Computed values

crystal, symmetry, case, theory, remark, highest optical phonon frequency at Γ [1/cm], measured
vanadium sulfide V2S3, "R-3c, rhombohedral", under 2 GPa pressure, PET-MAD-S 1.6 (machine-learned potential), without LO-TO splitting, 445, -
Li2GeSe3, "Imm2, orthorhombic", -, B3LYP, without LO-TO splitting, 341, -
Lu3As2S, "P-3m1, trigonal", -, DFT-PBEsol, without LO-TO splitting, 274, -
Pb4SSeTe2, "P3m1, trigonal", lattice parameters set to Hg4SSeTe2 values, DFT-r2SCAN, without LO-TO splitting, 264, -
GdSbO4, "P2/c, monoclinic", -, DFT-PBEsol, without LO-TO splitting, 706, -
InAl5P4Bi2, "P3m1, trigonal", -, DFT-r2SCAN, without LO-TO splitting, 440, -
Y-Ag-Cd compound Y4AgCd, "P4/mmm, tetragonal", -, MACE-MPA-0 (machine-learned potential), without LO-TO splitting, 118, -
cesium copper selenide CsCuSe, "Cmcm, orthorhombic", uniaxial strain ∥ [100]: +1.2%, DFT-r2SCAN, without LO-TO splitting, 332, -
baddeleyite-type NbNO, "P21/c, monoclinic", "+1.5% (010) biaxial strain, out-of-plane dimension fixed", r2SCAN+D3(BJ), without LO-TO splitting, 796, -
LuCdPO, "R-3m, rhombohedral", -, r2SCAN+D3(BJ)-ATM, without LO-TO splitting, 501, -
Cu2TeBr6, "R-3, rhombohedral", uniaxial strain ∥ [1-100]: -2.4%, rVV10, without LO-TO splitting, 201, -
Ba2Sr2InGa3Al4, "I4mm, tetragonal", shear strain of +4.5% between the [110] and [001] directions, DFT-PBEsol, without LO-TO splitting, 262, -
CsLiSnBr4Cl2, C2, -3% biaxial strain in the (001) plane, DFT-HSE06, without LO-TO splitting, 302, -
silver aluminum selenide AgAlSe2, "P3m1, trigonal", -, DFT-HSE06, without LO-TO splitting, 368, -
scandium telluride Sc2Te3, "C2/c, monoclinic", under 4 GPa pressure, PET-OMAD-S (machine-learned potential), without LO-TO splitting, 269, -
In4AlP4Sb, "Imm2, orthorhombic", -, GFN1-xTB (tight binding), without LO-TO splitting, 368, -
Co-Fe compound Co2Fe, "C2/c, monoclinic", -, MEAM (force field), without LO-TO splitting, 302, -
CaF2-type NiSi2, -, "+2% (001) biaxial strain, out-of-plane dimension fixed", MACE-MPA-0 (machine-learned potential), without LO-TO splitting, 260, -
Zr-Ni-Al compound ZrNi6Al, "P4/mmm, tetragonal", -, EAM (force field), without LO-TO splitting, 325, -
Nb4SnC2P, P-6m2, -, PET-MAD-S 1.6 (machine-learned potential), without LO-TO splitting, 548, -
yttrium silver oxide YAgO2, "P63/mmc, hexagonal", under 4 GPa pressure, DFT-r2SCAN, without LO-TO splitting, 677, -
MgYNiCu, F-43m, -, DFT-PBEsol, without LO-TO splitting, 250, -
GaAl4N2As3, R3m, -, PET-MAD-S 1.6 (machine-learned potential), without LO-TO splitting, 731, -
Mg-Sc-Pt-Au compound MgScPtAu, "F-43m, cubic", lattice parameters set to MgScPtCu values, DFT (LDA), without LO-TO splitting, 312, -
cubic perovskite BaNbO3, -, under 5 GPa pressure, DFT-PBEsol, without LO-TO splitting, 574, -
niobium oxide NbO2, "Pa-3, cubic", -, DFT-HSE06, without LO-TO splitting, 526, -
W2NbC2Si, "Amm2, orthorhombic", -, DFT-PBEsol, without LO-TO splitting, 638, -
InGeTe2, "R-3m, rhombohedral", -, PET-OMAD-S (machine-learned potential), without LO-TO splitting, 150, -
IrPdGe4, P4/mmm, -, DFT-r2SCAN, without LO-TO splitting, 217, -
1T-MoTe2, -, lattice parameters set to VTe2 values, rVV10, without LO-TO splitting, 227, unstrained MoTe2 (P63/mmc): highest zone-centre phonon 290 cm⁻¹ (micro-Raman)
cesium actinium fluoride CsAcF4, "P4/mmm, tetragonal", uniaxial strain ∥ [001]: +2%, DFT-PBEsol, without LO-TO splitting, 344, -
La2InGaO6, R-3, -, DFT-PBEsol, without LO-TO splitting, 658, -